First-principles data

HSE06 hybrid DFT run on Ti3Si4C7 in R3m, +1% biaxial strain in the (10-10) plane finished: calculated bandgap = 1.39 eV
evGW0@PBEsol run on Cs5AuO2Se in P4/mmm, No. 123, with the lattice vectors of Cs5AuO2Te finished: calculated bandgap = 2.48 eV
WC run on Pd4Cu2InSn in Cmmm, No. 65 finished: calculated bandgap = 0.00 eV
DFT (PBEsol) run on InAl4SbP4 in Cm, No. 8 finished: calculated bandgap = 0.79 eV
r2SCAN meta-GGA run on TiTa3Si2 in Fmm2, +1.5% biaxial strain in the (001) plane, other dimensions held finished: calculated bandgap = 0.00 eV
B1WC run on AlB3N4 in P-4m2, No. 115 finished: calculated bandgap = 4.58 eV
PBE0 run on ordered GaP0.6As0.4 in I-4m2, No. 119, with the lattice vectors of In5P3As2 finished: calculated bandgap = 0.49 eV; vs experiment: unstrained GaP0.6As0.4 (alloy, F-43m): band gap 2.1 eV (300 K)
HSE06 hybrid DFT run on InGaS2Se in Cm, No. 8, (001)-plane biaxial strain: +1.5% finished: calculated bandgap = 1.36 eV
HSEsol run on Y4Au3Li in P4/mmm, No. 123 finished: calculated bandgap = 0.00 eV
r2SCAN50+SOC run on ordered PbS0.25Se0.75 in R-3m, No. 166 finished: calculated bandgap = 1.78 eV
optPBE-vdW run on CsCl-type KH in Pm-3m, +2.4% biaxial strain in the (001) plane, other dimensions held finished: calculated bandgap = 2.34 eV
HSE06 hybrid DFT run on Fr4ZnAs2 in R-3m, No. 166, with the lattice vectors of Fr4ZnP2 finished: calculated bandgap = 0.85 eV
HSE06 hybrid DFT run on CsRbGeBr4 in I4mm, No. 107, (110)-plane biaxial strain: -1% finished: calculated bandgap = 1.66 eV
r2SCAN meta-GGA run on LaAu2ZnGe2 in P-3m1, No. 164 finished: calculated bandgap = 0.00 eV
vdW-DF-C09 run on Hf3ZrSe6Te2 in P2/m, No. 10 finished: calculated bandgap = 0.00 eV
LAK run on CsLiMgO2 in C2/m finished: calculated bandgap = 4.38 eV